formula, symmetry, case, experimental value, functional, remark, calculated band gap [eV]
In5N2As3, R3m, "+1.6% uniaxial strain along [0001], other dimensions held", -, PBEsol, -, 0.00
magnesium tin nitride (MgSnN2), R3m, at 10 GPa, "MgSnN2 (alloy, Fm-3m) at ambient pressure: band gap 2.3 eV", HSE06, -, 0.91
CdRuPSb, R3m, -, -, r²SCAN, -, 0.00
lithium indium oxide (LiInO2), P4/nmm, "+1.5% biaxial strain in the (001) plane, other dimensions held", "LiInO2 (I41/amd): optical gap 4.0 eV (from a Tauc plot, at an unstated temperature, by diffuse reflectance, on a powder)", PBE+D3(BJ), doubtful, 1.22
HgSbSe2S, -, freestanding sheet, -, PBE, -, 0.80
Mg3Zn5SSe7, Pm, -3% biaxial strain in the (010) plane, -, PBE0@PBE, -, 3.31
HgSiBi2, P3m1, on the lattice of CdSiBi2, -, r2SCAN+rVV10, -, 0.00
CdZn5O6, Cm, -4.5% biaxial strain in the (010) plane, -, PBE, -, 0.46